First-principles data

Compound  Space group  Case  Method  Remark  Calculated Eg (direct) [eV]  experimental value
Bi2Ge2SeTe4  Cm, No. 8  -  DFT (PBEsol)  -  0.292  -
AgCl2Cu  P3m1, No. 156  +2.4% (0001) biaxial strain  PBE0  -  2.804  -
BeCd3O4  P3m1  -  HSE06@PBE  -  1.440  -
O6PbSrTi2  P4/mmm, No. 123  at a pressure of 10 GPa  hybrid DFT (HSE06)  -  2.710  -
Al3La2O9Y  Cmmm, No. 65  -  HSE06@PBE  -  5.287  -
Al4MgO8Zn  F-43m, No. 216  +3.6% (001) biaxial strain  DFT (PBE)  -  3.974  -
lithium iodide  Fm-3m, No. 225  at a pressure of 3 GPa  DFT (PBEsol)  -  4.800  LiI (Fm-3m) at ambient pressure: band gap 6.0 eV
PbZnTe2  P63mc  -  HSE06@PBE  -  1.626  -
TiO2  Pnma  -  GFN1-xTB (tight binding)  doubtful: it relaxed to a cell whose proportions differ from the given one's by over 8%  2.127  TiO2 (anatase, I41/amd): smallest direct gap 3.98 eV (experiment quoted from earlier work)
ordered In0.75Ga0.25N  P3m1, No. 156  +3.6% (10-10) biaxial strain  LAK  doubtful: the gap is so narrow that the bands may be crossed or inverted  0.064  -
Ba2CaO12SrTi4  I4/mmm, No. 139  +2% (110) biaxial strain  DFT (PBEsol)  -  1.847  -
ordered Sn0.25Si0.75O2  Cmmm, No. 65  +1.2% [100] uniaxial strain  DFT (PBEsol)  -  3.265  -
P2PbSn  P3m1, No. 156  -  RPBE+D3  -  0.728  -
ordered In0.5Ga0.5N  Cm, No. 8  +1.8% [100]/[010] shear strain  PBE+D3(BJ)  -  0.394  In0.5Ga0.5N (alloy, wurtzite, P63mc): band gap 1.75 eV (film, 295 K, optical absorption)
NO2SrTa  Pmm2, No. 25  -  HSE06@PBE  -  2.152  NO2SrTa (tetragonal perovskite, I4/mcm): band gap 2.1 eV (powder, diffuse reflectance)
niobium tetrachloride  C2/m, No. 12  at a pressure of 2 GPa  HSE06@PBE  -  1.912  -